Simulation summary

## HfMoS6Ta in R3
HSE06 hybrid DFT results
largest spin moment on one atom: 2.020 μB

## CrMoN2 in Cm
HSE06 hybrid DFT results
largest spin moment on one atom: 2.957 μB

## ilmenite NiO3Ti in R-3
vdW-DF-cx results
largest spin moment on one atom: 1.483 μB
experiment: ordered moment 2.3 μB (for Ni, neutron diffraction)

## C2CrN2V3 in P-6m2
HSE06 hybrid DFT results
remark: doubtful: the run may have ended in a false, metastable or unconverged electronic or spin state
largest spin moment on one atom: 0.788 μB

## CoO6Pb2W in C2/m
TASK results
largest spin moment on one atom: 2.768 μB

## NiO4Y2 in I4/mmm, lattice parameters set to La2NiO4 values
HSE06 hybrid DFT results
largest spin moment on one atom: 1.665 μB

## Re3S3SeTe2 in Cm
TM results
largest spin moment on one atom: 0.498 μB

## BiCoTi in F-43m, lattice parameters set to TiCoSb values
GGA-PBEsol results
largest spin moment on one atom: 0.000 μB

## Ba4CuO5 in I4/m
r2SCAN meta-GGA results
largest spin moment on one atom: 0.581 μB

## Br2Mn in C2/m
HSE06 hybrid DFT results
largest spin moment on one atom: 4.665 μB
experiment: Br2Mn (trigonal, P-3m1): ordered moment 5 μB (for Mn, 1.35 K)

## FeO6Pb2Ta in P4/mmm, -1.2% equibiaxial strain in (110)
HSE06 hybrid DFT results
remark: not the ground state
largest spin moment on one atom: 4.257 μB
experiment: unstrained FeO6Pb2Ta (alloy, R3m): ordered moment 3.08 μB (for Fe, 10 K, neutron powder diffraction)

## Co2O6PSb in Cmcm
HSE06 hybrid DFT results
remark: not the ground state
largest spin moment on one atom: 2.739 μB

## CrNaSe2 in R-3m
OFR2 results
largest spin moment on one atom: 3.032 μB
experiment: ordered moment 2.3 μB (for Cr, neutron diffraction)

## CsO4Rb2Rh in I-4m2, uniaxial [001] strain of -3%
HSE06 hybrid DFT results
largest spin moment on one atom: 0.919 μB
energy relative to the unstrained cell: 2.077 meV/atom
uniaxial stress, positive in tension: -0.936 GPa

## LaO6OsRa2 in Fm-3m, +3% equibiaxial strain in (001)
HSE06 hybrid DFT results
largest spin moment on one atom: 2.241 μB

## LiMnNi2 in Fm-3m
PBEsol+SOC results
largest spin moment on one atom: 3.045 μB
largest orbital moment on one atom, in size: 0.027 μB